DFT results

With hybrid DFT (HSE06), we obtain for monoclinic F6 Sn1 Zr1 (P2/c) a computed band gap of 5.03 eV.
With r2SCAN+D4, we obtain for orthorhombic antimony sulfide bromide (SbSBr) (Pnma) a volume of 27.2 Å³ per atom. Measurements on it find a volume of 26.18 Å³/atom (diffraction).
Calculations on defect chalcopyrite zinc indium telluride with DFT (r2SCAN) yield a computed least direct gap of 1.33 eV. In the lab, ZnIn2Te4 (I-4) shows a smallest direct gap of 1.87 eV (reflectivity).
With DFT (r2SCAN), we obtain for amblygonite (LiAl(PO4)F) a density of 3.11 g/cm³, an energy above competing phases of -27 meV/atom and a cohesive energy of 5.56 eV/atom. As measured, it has a density of 3.05 g/cm³ (amblygonite).
With DFT (r2SCAN), we obtain for rhombohedral Ba5 Cu2 Sb2 Te3 (R-3m) a net magnetic moment of 0.00 μB per atom.
Calculations on HgZn2Cl6 (C2/m) with r2SCAN+rVV10 yield a density of 4.21 g/cm³ and an energy above competing phases of 51 meV/atom.
Calculations on orthorhombic Ca1 Co2 F7 Na1 (Imma) with r2SCAN+U yield a largest atomic moment of 2.64 μB, a magnetisation of 0.00 T and a lead of parallel spins over the best other order of -14.3 meV per magnetic atom.
With DFT-PBE, we obtain for ZrFe4Co6Pd (P4/mmm) a density of 8.60 g/cm³, an energy above competing phases of 59 meV/atom, a cohesive energy of 5.11 eV/atom and a states at Fermi level of 0.65 per eV per atom.
With DFT (r2SCAN), we obtain for tetragonal Al1 Li1 Ni2 (I4/mmm) a net magnetic moment of 0.00 μB per atom.
Calculations on tetragonal Au1 O1 Rb1 (I4/mmm) with DFT (r2SCAN) yield a formation energy of -0.94 eV per atom.
Calculations on monoclinic Al2 Cd1 S3 Se1 (Pc) with DFT (r2SCAN) yield a net magnetic moment of 0.00 μB per atom.
Calculations on rhombohedral Br1 Cl2 La2 (R3m) with HSEsol yield a formation energy of -1.95 eV per atom.
With r2SCAN+D4 with independent particles and HSE06's gap, at long wavelengths, we obtain for triclinic Br7 Ga1 Ge2 (P-1) (gap: HSE06, wavelength: 589, thickness: 500) a long-wave refractive index by independent particles of 2.07 and a long-wave birefringence by independent particles of 0.063.
Calculations on Hf2Co3Si (P63/mmc) with DFT (r2SCAN) yield a net magnetic moment of 0.00 μB per atom.
Calculations on ilmenite-type lithium metaniobate with DFT (r2SCAN) yield a bulk modulus of 90 GPa. Experimentally, LiNbO3 (R3c) has a bulk modulus of 115.4 GPa (single crystal, 298 K, constant E, Reuss value from measured single-crystal elastic constants).
With DFT (r2SCAN), we obtain for tetragonal Ba2 O3 (P4/mmm) a density of 5.58 g/cm³, an energy above competing phases of 52 meV/atom and a cohesive energy of 4.82 eV/atom.